First-principles data

- GeS2 in Pnma: r²SCAN+rVV10 volume 23 Å3/atom; vs expt.: GeS2 (I-42d): volume 22.88 Å³/atom (diffraction)
- TiMo3Sn2 in P3m1: r2SCAN volume 22 Å3/atom
- Cr3ReO8 in P-3m1: r2SCAN volume 10 Å3/atom
- BaCu2NbN3 in P21/c, no spin: r2SCAN volume 15 Å3/atom
- Cr2SbO6 in P4_2/mnm: r²SCAN+U volume 10 Å3/atom
- CrTh2N3 in Immm: PBEsol volume 14 Å3/atom
- CaAlSn5 in P-3m1: r2SCAN volume 31 Å3/atom
- CaSi2Sb in P2_1: r2SCAN volume 26 Å3/atom